First-principles data

With optPBE-vdW, we obtain for triclinic ScAu4Zn [#2] a cell volume per atom of 18.2 Å³/atom.

When MgTe (P63mc) is measured, the volume is 32.42 Å³/atom (diffraction). Calculations on MgTe [F-43m] with PBEsol yield a cell volume per atom of 33.4 Å³/atom.

With LDA, we obtain for monoclinic Nb2Se5 [#15] (remark: doubtful: it includes the strain energy of another functional's geometry) a formation energy per atom of -0.49 eV/atom.

With AK13, we obtain for rhombohedral In6AlP4As3 [#160] a calculated minimum direct energy gap of 1.370 eV.

Calculations on monoclinic KNaCdO2 [#12] with B3LYP yield an incompressibility of 34 GPa.

With BLYP, we obtain for trigonal Al3BAs3Sb [#156] (fixed Al3BP3Sb cell) an electronic density of states near the Fermi level (within about 0.2 eV) of 0.064 states/eV per atom.

Calculations on wolframite-type MgMoO4 [P2/c] with MS1 yield a CBM effective mass of 1.75 m_0.

Calculations on Cs2RbBr3F6 [C2/m] with PBEsol yield a crystal density of 3.310 g cm⁻³, an avg. NN distance r_NN of 2.213 Å, a unit-cell parameter a of 8.272 Å, a lattice parameter b of 14.32 Å, a lattice constant c of 6.581 Å and an angle β between the conventional lattice vectors a and c of 114.8 deg.

With PBEsol, we obtain for orthorhombic Ta3NbW2Ag2 [#25] an electron-phonon resistivity at 300 K of 33.4 μΩ cm.

Calculations on Sr2PdH4 [I4/mmm] with TASK yield a directional harmonic mean hole mass ⟨1/m_h*⟩⁻¹ of 0.779 m_0.

With PET-OMat-S (machine-learned potential), we obtain for tetragonal Cu2HgTiSe4 [#121] a frequency of the lowest Γ-point optical mode (negative values denote imaginary frequencies) of 37.94 cm⁻¹.

With PBEsol, we obtain for tetragonal Al2Se2Te [#109] (uniaxially strained by -1.5% along [100]) a frequency of the lowest Γ-point optical mode (negative values denote imaginary frequencies) of 44.81 cm⁻¹, an average ε_∞ of 6.341 and a static refractive index n(0) averaged over directions of 2.518.